rock-salt RbH
functional: GW (G0W0 from r2SCAN)
calculated band-gap energy: 5.37 eV
measured: band gap = 4.91 eV (powder, optical transmission)

Mo1 O4 Sr1 (space group R-3m, rhombohedral)
functional: hybrid DFT (HSE06)
calculated band-gap energy: 1.80 eV

Hf3 Pt1 S3 Se5 (space group P3m1, trigonal)
functional: B3LYP
calculated band-gap energy: 1.14 eV

Hg4 Pb1 Se2 Te3 (space group C2/m, monoclinic)
functional: r2SCAN+SOC
calculated band-gap energy: 0.00 eV

Na6 O1 S2 (space group P-3m1, trigonal)
functional: DFT-PBEsol
calculated band-gap energy: 1.77 eV

Cd1 S3 Zn2 (space group Cc, monoclinic)
functional: OFR2
calculated band-gap energy: 1.74 eV

Bi1 Sb3 Se4 Te2 (space group Pm, monoclinic)
functional: HSE06+D3(BJ)
calculated band-gap energy: 0.59 eV

ordered Ba₀.₂₅Sr₀.₇₅CaSn (space group Pm, monoclinic)
functional: GLLB-SC
calculated band-gap energy: 0.95 eV

Cr3N (space group P6322), -4.5% biaxial strain in the (0001) plane
functional: PBEsol+DMFT
calculated band-gap energy: 0.00 eV

O2 Sc1 (space group P-1, triclinic), uniaxial [001] strain of +3%
functional: WC
calculated band-gap energy: 0.00 eV

Al2 Hg1 Se2 Te2 (space group C2, monoclinic)
functional: DFT (LDA)
calculated band-gap energy: 1.02 eV

Cs2Li4Br5Cl (space group I-42m), at 1.5 GPa
functional: hybrid DFT (HSE06)
calculated band-gap energy: 6.10 eV

Ag1 Ga2 Sb1 Se2 (space group I-4m2, tetragonal)
functional: DFT (r2SCAN)
calculated band-gap energy: 0.00 eV

Ag1 Al1 La1 Y1 (space group P4mm, tetragonal)
functional: DFT (r2SCAN)
calculated band-gap energy: 0.00 eV

ordered Cs₀.₅Rb₀.₅H₂As (space group Pm, monoclinic)
functional: B3PW91
calculated band-gap energy: 2.80 eV

Cu3 Ir2 Pt1 (space group P-6m2, hexagonal), +2.25% isotropic strain within the (0001) plane
functional: r2SCAN+SOC
calculated band-gap energy: 0.00 eV

TaPd5 (space group Cmmm), +2.4% biaxial strain in the (010) plane
functional: HSE12s+SOC
calculated band-gap energy: 0.00 eV

AgZnAlS3 (space group Cm)
functional: GW (G0W0 from HSE06)
calculated band-gap energy: 2.93 eV

Nb1 O1 (space group Pm-3m, cubic), external pressure of 5 GPa
functional: PBEsol+DMFT
calculated band-gap energy: 0.00 eV
measured: Nb1 O1 (NaCl type, Pm-3m) at ambient pressure: band gap = 0 eV (a metal, no gap)

CdMg3ZnS2Te3 (space group Cm), -2.4% biaxial strain in the (001) plane, other dimensions held
functional: hybrid DFT (HSE06)
calculated band-gap energy: 2.23 eV

N2 Se1 Zr2 (space group C2/m, monoclinic)
functional: hybrid DFT (HSE06)
calculated band-gap energy: 1.12 eV

Mo3 S7 Se1 Sn1 (space group P3m1, trigonal)
functional: r2SCAN+D3(BJ)
remark: doubtful: the gap is so narrow that the bands may be crossed or inverted
calculated band-gap energy: 0.08 eV

In2 Lu1 N4 Sc1 (space group R-3m, rhombohedral)
functional: hybrid DFT (HSE06)
calculated band-gap energy: 2.86 eV

Cu1 Ga1 Mg2 Se4 (space group I-42m, tetragonal)
functional: DFT-PBEsol
calculated band-gap energy: 0.94 eV